Calculated properties

Crystal & Symmetry & Case & experimental value & Method & Remark & Result \\
\hline
Mg3SnSe2Te2 & Pmmm & - & - & PET-OMat-S (machine-learned potential) & - & volume 25.7 A^3/atom \\
CoNiGeSi & Pmmm & at 9 GPa & - & PBEsol & - & longest Ge–neighbour distance in the first coordination sphere 2.428 Å; change in cell volume -4.083 % \\
Ge2NBr & - & sheet & - & PBE & - & average in-plane Young's modulus of the sheet 53.80 N/m \\
GaAlO$_3$ & Cm, #8 & - & GaAlO3 (alloy, R-3c): band gap 6.45 eV (film, XPS energy-loss onset) & PBE & - & calculated smallest valence-to-conduction band gap at the same k-point 3.416 eV \\
Sn$_3$Si$_5$ & Pm, #6 & - & - & GFN1-xTB (tight binding) & - & isotropic shear modulus μ (Hill approximation) 28.68 GPa; E$_{VRH}$ 76.24 GPa; Poisson's ratio (Voigt–Reuss–Hill average) 0.329; calculated Vickers hardness (empirical relation) 4.331 GPa; longitudinal acoustic velocity (polycrystalline average) 5.276 km/s; S-wave velocity of the polycrystalline material 2.663 km/s \\
NiCo$_5$Pd$_2$ & P3m1, #156 & - & - & r²SCAN & - & net magnetization 1.28 μB/atom \\
ZrRuN2 & R-3m & - & - & HSE06@PBE & - & calculated E$_{gap}$ 1.72 eV \\
hcp iridium & - & 15 GPa & - & PET-OMat-S (machine-learned potential) & - & lowest zone-centre optic mode frequency (negative when imaginary) 118.9 cm-1 \\
zirconium nitride (ZrN) & P6$_3$/mmc, #194 & (0001) in-plane biaxial strain of +1.6%, no out-of-plane cell relaxation & - & WC & - & electronic density of states near the Fermi level (within about 0.2 eV) 0.263 states/eV per atom \\
Pb$_2$TiHfO$_6$ & P4/mmm, #123 & - & - & SevenNet-l3i5+D3(BJ) (machine-learned potential) & - & lowest zone-centre optic mode frequency (negative when imaginary) -210.3 cm-1 \\
WMoO$_6$ & - & free-standing 2D crystal & - & MS2 & doubtful & electron affinity χ 7.91 eV \\
In$_4$Si$_3$O$_{12}$ & I$\bar{4}$3d, #220 & - & - & PBEsol & - & volume 12.3 A^3/atom \\
TiSeTe & - & sheet & - & HSE06 & - & calculated E$_{gap}$ 0.88 eV \\
CaMn$_2$Pb$_2$ & I4/mmm, #139 & collinear AFM, moments changing sign from one (110) plane to the next & - & LDA (VWN) & doubtful: it includes the strain energy of another functional's geometry & energy difference ΔE with respect to the ferromagnetically initialised state -37.81 meV per Mn atom \\
Li$_4$MnCo$_3$O$_8$ & R$\bar{3}$m, #166 & (0001) in-plane biaxial strain of -3%, no out-of-plane cell relaxation & - & HSE06 & - & calculated E$_{gap}$ 0.00 eV \\
Si$_4$C$_3$Ge & Amm2, #38 & - & - & r²SCAN & - & E$_f$ 0.16 eV atom⁻¹ \\